Zn$_4$CdSSe$_4$ [Imm2] by PBEsol => theoretical density 5.271 g/cm³, average nearest-neighbor distance ⟨d$_{NN}$⟩ 2.430 Å, a-axis lattice constant 3.995 Å, cell parameter along the b axis 3.996 Å, cell length c 28.49 Å, mean distance d$_{avg}$ of the 4 nearest atoms from the Zn site 2.419 Å
GaVO$_4$ (gallium vanadate) [P2/c] by HSE06 => theoretical direct band gap 2.842 eV
AlGa$_3$P$_2$As$_2$ [Pmm2], under an applied pressure of 0.5 GPa by GFN1-xTB (tight binding) => cell volume per atom 22.5 Å^3/atom
Pd$_7$Te [Fm$\bar{3}$m] by GFN1-xTB (tight binding) => frequency of the lowest Γ-point optical mode (negative values denote imaginary frequencies) 63.10 1/cm
V$_2$MoS$_6$ [R$\bar{3}$] by rVV10 => cell volume per atom 17.8 Å^3/atom
CuFe$_3$ [I4/mmm] by HSE06 => cell volume per atom 12.5 Å^3/atom
MoNbSeTe$_3$ [P3m1], +1.5% biaxial strain parallel to (0001) by rMGGAC (remark: doubtful: the run may have ended in a false, metastable or unconverged electronic or spin state) => density of states within about 0.2 eV of the Fermi energy 0.573 states/eV per atom, max. atomic spin moment m$_s$ 0.001 Bohr magnetons
CuAuLu$_2$Ge$_2$ [P3m1], cell parameters taken from Y$_2$AuCuGe$_2$ by r2SCAN => density of states within about 0.2 eV of the Fermi energy 0.185 states/eV per atom, direction-averaged ω$_p$ 1.676 eV, in-plane Drude plasma frequency 1.840 eV, (ρλ)_avg over directions 76.21 10⁻¹⁶ Ω m², basal-plane ρλ 66.31 10⁻¹⁶ Ω m²
HgCdMg$_2$Se$_4$ [I$\bar{4}$] by PBEsol => theoretical band gap E$_g$ 1.08 eV
AgGaTe$_2$ (silver gallium telluride) [I$\bar{4}$2d] by SCAN+rVV10 => theoretical direct band gap 0.481 eV; vs observed: band gap 1.32 eV
RuB2 [Pmmn] by rev-vdW-DF2 => cell volume per atom 9.0 Å^3/atom; vs observed: volume 8.97 Å³/atom (diffraction)
tetragonal SiS2 [I-42d] by r2SCAN => frequency of the lowest Γ-point optical mode (negative values denote imaginary frequencies) 125.1 1/cm, average lattice thermal conductivity at 300 K 14.98 W/(m K), phonon thermal conductivity perpendicular to the c-axis at 300 K 13.54 W/(m K), c-axis component of the lattice thermal conductivity tensor at 300 K 17.87 W/(m K), isotopically pure lattice thermal conductivity κ$_{pure}$ at 300 K, averaged over x, y and z 15.26 W/(m K)
ZnPt$_2$ScLa [I$\bar{4}$m2], +3% biaxial strain parallel to (001) by HSEsol => theoretical band gap E$_g$ 0.00 eV
NbPd4 [I4/m] by PBEsol => density of states within about 0.2 eV of the Fermi energy 0.782 states/eV per atom, G$_{Hill}$ 79.52 GPa, Hill Young's modulus E$_H$ 212.7 GPa, elastic tensor component C$_{11}$ 304.7 GPa, elastic tensor component C$_{12}$ 158.1 GPa, elastic tensor component C$_{13}$ 187.6 GPa
GaNi$_2$Lu$_2$ [Immm] by SevenNet-l3i5 (machine-learned potential) => cell volume per atom 17.7 Å^3/atom
HfSc$_3$N$_4$ [Cmmm] by r2SCAN => density of states within about 0.2 eV of the Fermi energy 0.141 states/eV per atom
Zn$_3$RuY$_4$ [P4/mmm] by PBEsol => elastic tensor component C$_{33}$ 102.7 GPa, elastic tensor component C$_{44}$ 42.97 GPa, Hill-averaged Poisson ratio 0.295, polycrystalline longitudinal sound velocity 4.424 km/s, v$_t$ (polycrystal) 2.384 km/s, elastic Debye temperature θ$_D$ 286.8 K
Na$_3$ClBr$_2$ [P$\bar{3}$m1] by PBEsol => static dielectric constant ε$_0$ 6.3
Ag$_5$Ba [F$\bar{4}$3m] by r2SCAN-L => density of states within about 0.2 eV of the Fermi energy 0.673 states/eV per atom
BaPbO$_3$ (barium metaplumbate) [R3m] by HSE06 => density of states within about 0.2 eV of the Fermi energy 0.084 states/eV per atom
Ag$_3$AuNi$_2$ [P4/mmm] by optB88-vdW => cell volume per atom 15.3 Å^3/atom
ordered GeS$_{0.8}$Te$_{0.2}$ [R$\bar{3}$m] by r2SCAN (remark: doubtful: the gap is so narrow that the bands may be crossed or inverted) => theoretical band gap E$_g$ 0.10 eV
γ-Si3N4 [Fd-3m], +3.6% shear strain between [001] and [110] by PBEsol => frequency of the lowest Γ-point optical mode (negative values denote imaginary frequencies) 303.6 1/cm, average ε$_∞$ 5.327, static refractive index n(0) averaged over directions 2.308; vs observed: unstrained Si3N4 (P63/m): electronic permittivity 4; unstrained Si3N4 (amorphous): refractive index 2.05 (298 K)
TiHfNS [R3m] by r2SCAN => cell volume per atom 13.3 Å^3/atom